Formula; Space group; Case; Functional; Remark; Result; measured
Ba6MgZnSe8; R32; -; DFT-LDA; -; E_form -1.74 eV atom⁻¹; -
PdAu2In; F-43m; -; HSE; -; computed bandgap energy 0.00 eV; -
Ti3Ir2NiGa2Al; Amm2; -; SOGGA11; -; N(E) within ~0.2 eV of EF 0.281 states/eV per atom; -
LaPdCu2; R3m; -; GGA-PBEsol; -; "elastic tensor component C13 60.18 GPa; elastic tensor component C33 132.5 GPa; elastic tensor component C44 22.39 GPa; isotropic Poisson ratio (VRH) 0.353; speed of sound (longitudinal, polycrystalline) 3.942 km s⁻¹; transverse wave speed cT in a polycrystalline solid 1.879 km s⁻¹"; -
CaSr5As4; P-3m1; -; GGA-PBEsol; -; volume 30.8 Å³ per atom; -
barium zincate (BaZnO2); Cmcm; (001) biaxial strain, ε = -1%; HSE; -; "computed minimum direct band gap 3.986 eV; strain energy 2.047 meV per atom; mean biaxial stress (tension positive) -2.347 GPa"; -
Ta2Pt3; Fmmm; -; MACE-MPA-0 (machine-learned potential); -; frequency of the highest optical mode at Γ in the computed cell 162.5 1/cm; -
In4AsPSb2; I-4; -; HSE; -; "mh* (harmonic average over directions) 0.078 m_e; formation energy referenced to the I-42d phases of In2AsSb and In2PSb 0.836 meV per atom"; -
LaMn2SbAs; Cmcm; -; HSE; -; "N(E) within ~0.2 eV of EF 0.294 states/eV per atom; degree of spin polarisation around EF -41.18 %; highest spin magnetic moment among all atomic sites 4.412 Bohr magnetons"; -
WSiO4; I4_1md; -; HSE12s; -; volume 9.2 Å³ per atom; -
ScAu2Cd; Fm-3m; -; PET-OMat-S (machine-learned potential); -; volume 19.3 Å³ per atom; -
Ge2As2S5; P-3m1; -; r²SCAN+rVV10; -; mh* (harmonic average over directions) 0.278 m_e; -
GaAl2As2Sb; I-4m2; -; PET-OMAD-S (machine-learned potential); without LO-TO splitting; maximum zone-center phonon frequency (no LO-TO splitting) 354 1/cm; -
CuAgCdSiSe2Te2; P1; -; MACE-MPA-0 (machine-learned potential); -; E_form -0.29 eV atom⁻¹; -
In2GaPSb2; P-4m2; keeping the In2GaAsSb2 lattice; GGA-PBEsol; -; min. optical phonon freq. at Γ (imag. as negative) 34.11 1/cm; -
Ga7P4As3; R3m; -; PET-OMat-S (machine-learned potential); -; volume 22.1 Å³ per atom; -
In2Ga2PSb3; P3m1; -; vdW-DF2; without LO-TO splitting; maximum zone-center phonon frequency (no LO-TO splitting) 262 1/cm; -
Rb2TeBr4; I4/mmm; -; DFT-LDA; -; volume 35.4 Å³ per atom; -
Sr4SbCl5; Immm; -; rMS-RPBEl; doubtful; effective mass of electrons 0.47 m_e; -
HfV2N; P4/nmm; -; GGA-PBEsol; -; incompressibility 228 GPa; -
VPd2; Immm; -2.4% uniaxial strain along [001]; MEAM (force field); -; "strain energy 5.675 meV per atom; longitudinal stress in uniaxial tension (+) or compression (−) -5.558 GPa"; -
V2NSb; P6_3/mmc; -; GGA-PBEsol; -; min. optical phonon freq. at Γ (imag. as negative) 31.42 1/cm; -
HfO2; Pca21; -; r²SCAN; -; volume 11.1 Å³ per atom; HfO2 (P21/c): volume = 11.53 Å³/atom (diffraction)
α′-Ag3In; Pm-3m; shear strain of +1.12% between the [001] and [110] directions; HISS; without LO-TO splitting; maximum zone-center phonon frequency (no LO-TO splitting) 148 1/cm; -